{"compound": "orthorhombic AlInCdO4", "space_group": "Imma, No. 74", "system": "Ga_{Cd}, 1 of 4 replaced", "method": "DFT-PBEsol", "calculated maximum gap around the Fermi energy [eV]": 1.379, "calculated HOMO-LUMO gap [eV]": 0.000}
{"compound": "rhombohedral PtNi", "space_group": "R-3m, No. 166", "system": "(10-10)-oriented surface, 5.4 Å thin film", "method": "DFT-PBEsol", "specific surface energy [J m-2]": 2.30}
{"compound": "eta-Hf3N2", "space_group": "R-3m, No. 166", "system": "V_{Hf}^{0} (6-fold site), periodic cell with 35 atoms", "method": "DFT-PBEsol", "D(E) averaged from about 0.4 eV below to about 0.4 eV above EF [states/eV per atom]": 0.488}
{"compound": "cubic NiCo", "space_group": "Fd-3m, No. 227", "system": "(001)-oriented surface, 5.2 Å thin film", "method": "EAM (force field)", "specific surface energy [J m-2]": 1.98}
{"compound": "tetragonal Ga3AsSb2", "space_group": "I-4m2, No. 119", "method": "DFT-PBEsol", "cell volume per atom [Å³ per atom]": 26.5}
{"compound": "triclinic Ge3Si", "space_group": "P-1, No. 2", "system": "V_{Ge}^{0} (site 6 of 6), periodic cell with 32 atoms", "method": "DFT-PBEsol", "calculated HOMO-LUMO gap [eV]": 0.000}
{"compound": "monoclinic Zn3Cd2SeTe4", "space_group": "Cm, No. 8", "system": "Zn_{Cd}^{0} (next to 3 Se and 1 Te), periodic cell with 30 atoms", "method": "DFT-PBEsol", "mean radial shift ⟨Δr⟩ of the defect's first neighbours (negative if inward) [Å]": -0.147, "displacement d_max of the most displaced host atom [Å]": 0.152}
{"compound": "hcp Zr", "system": "(10-10)-oriented surface, 13.8 Å thin film", "lab value": "Zr (P63/mmc): work function 4.05 eV (thermionic)", "method": "DFT-r2SCAN", "workfunction [eV]": 3.83}
{"compound": "CoNiAl2", "space_group": "Pmma", "system": "neutral Co-on-Ni antisite, 32-atom cell, from the pure elements", "method": "DFT-r2SCAN", "remark": "doubtful: it includes the strain energy of another functional's geometry", "E_form [eV]": -0.14}
{"compound": "hexagonal NbC", "space_group": "P63/mmc, No. 194", "system": "(10-10)-oriented surface, 8.1 Å thin film", "lab value": "NbC (Fm-3m): mean surface energy 2.35 J/m²", "method": "DFT-r2SCAN", "specific surface energy [J m-2]": 2.60}
{"compound": "orthorhombic Ca2BaF6", "space_group": "Immm, No. 71", "system": "(010)-oriented surface, 11.7 Å thin film", "method": "DFT-PBE", "mean nearest-neighbour (NN) spacing [Å]": 2.423, "separation of the film's two opposite outermost atomic planes [Å]": 10.80, "shortest interatomic distance d_min [Å]": 2.256}
{"compound": "Ge2TeSe", "space_group": "Pmc21", "method": "DFT (LDA)", "remark": "doubtful", "electron effective mass [m_e]": 0.24}
{"compound": "orthorhombic TiGeO4", "space_group": "Cmmm, No. 65", "system": "(010)-oriented surface, 12.9 Å thin film", "method": "PW91", "electron affinity χ [eV]": 6.45}
{"compound": "L10 PtPd", "system": "(110)-oriented surface, 9.7 Å thin film", "method": "DFT-r2SCAN", "D(E) averaged from about 0.2 eV below to about 0.2 eV above EF [states/eV per atom]": 1.648}
{"compound": "tetragonal NiCoFe2", "space_group": "I-4m2, No. 119", "system": "(100)-oriented surface, 5.3 Å thin film", "method": "DFT-PBE", "mean nearest-neighbour (NN) spacing [Å]": 2.453, "separation of the film's two opposite outermost atomic planes [Å]": 3.620, "shortest interatomic distance d_min [Å]": 2.425}
{"compound": "rhombohedral GaInO2", "space_group": "R3m, No. 160", "method": "HSE06@PBE", "calculated bandgap [eV]": 0.57}
{"compound": "orthorhombic Ni2CoSi6", "space_group": "Immm, No. 71", "system": "(100)-oriented surface, 7.6 Å thin film", "method": "DFT (LDA)", "D(E) averaged from about 0.2 eV below to about 0.2 eV above EF [states/eV per atom]": 0.284}
{"compound": "orthorhombic Al2GaSb3", "space_group": "Imm2, No. 44", "system": "(010)-oriented surface, 19.6 Å thin film", "method": "DFT-r2SCAN", "electron affinity χ [eV]": 4.04}
{"compound": "rhombohedral LiNaCl2", "space_group": "R-3m, No. 166", "system": "(11-20)-oriented surface, 11.3 Å thin film", "method": "HSE06@PBE", "calculated bandgap [eV]": 6.03}
{"compound": "monoclinic Bi3SbTe6", "space_group": "Pm, No. 6", "system": "two-dimensional (2D) nanosheet, 1 ML", "method": "r²SCAN+D3(BJ)", "electron affinity χ [eV]": 4.18}
{"compound": "hexagonal InS", "space_group": "P63/mmc, No. 194", "system": "two-dimensional (2D) nanosheet, 2-layer", "method": "revPBE+D3(BJ)", "electron affinity χ [eV]": 4.59}
{"compound": "molybdenite (MoS2)", "space_group": "P63/mmc, No. 194", "system": "Mo_{S}^{0}, periodic cell with 24 atoms", "method": "rev-vdW-DF2", "mean radial shift ⟨Δr⟩ of the defect's first neighbours (negative if inward) [Å]": -0.060, "displacement d_max of the most displaced host atom [Å]": 0.085}
{"compound": "rhombohedral Al3Ba3SiGe2", "space_group": "R32, No. 155", "system": "As_{Si}, 1 of 4 replaced", "method": "DFT-PBE", "substitution energy E_sub [eV]": -0.63}
{"compound": "cubic PdSe2", "space_group": "Pa-3, No. 205", "system": "(110)-oriented surface, 4.4 Å thin film", "lab value": "PdSe2 (puckered pentagonal layered, Pbca): work function 4.88 eV (film, 20 layers, Kelvin probe force microscopy)", "method": "DFT-PBE", "workfunction [eV]": 4.94}
{"compound": "monoclinic Mo4Se5S3", "space_group": "Cm, No. 8", "system": "P_{Se} (site 2 of 5), with 20% phosphorus", "method": "r²SCAN+D3(BJ)", "unit cell dimension a [Å]": 25.74, "cell parameter along the b axis [Å]": 3.257, "unit cell dimension c [Å]": 5.632, "mean distance between the dopant and its 3 nearest neighbours [Å]": 2.388, "ΔV/V (per-atom volumes) [%]": -2.344}
{"compound": "monoclinic Al3Ga3AsP5", "space_group": "Cm, No. 8", "method": "SevenNet-l3i5 (machine-learned potential)", "cell volume per atom [Å³ per atom]": 21.2}
{"compound": "L12 Fe3Ni", "space_group": "Pm-3m", "method": "DFT-PBEsol", "unit cell dimension a [Å]": 3.501, "D_calc [g/cm³]": 8.752, "mean nearest-neighbour (NN) spacing [Å]": 2.476, "shortest interatomic distance d_min [Å]": 2.476}
{"compound": "orthorhombic AlY2Si2", "space_group": "Immm, No. 71", "system": "(100)-oriented surface, 4.1 Å thin film", "method": "DFT-PBE", "remark": "doubtful", "D(E) averaged from about 0.2 eV below to about 0.2 eV above EF [states/eV per atom]": 0.475}
{"compound": "rhombohedral CoAgO2", "space_group": "R-3m, No. 166", "system": "(11-20)-oriented surface, 5.7 Å thin film", "method": "DFT-r2SCAN", "specific surface energy [J m-2]": 1.64}
{"compound": "CdHgTe2", "space_group": "R3m", "system": "(11-20) surface, 7.0 Å film", "method": "DFT-PBE", "calculated bandgap [eV]": 0.99}
{"compound": "α-quartz SiO2", "system": "(0001)-oriented surface, 9.2 Å thin film", "lab value": "bulk SiO2 (quartz, P3121): band gap 9.0 eV (approximate)", "method": "HSE06@PBE", "calculated bandgap [eV]": 5.50}
{"compound": "MnP-type PdGe", "system": "(010)-oriented surface, 3.5 Å thin film", "method": "optB86b-vdW", "calculated bandgap [eV]": 0.00}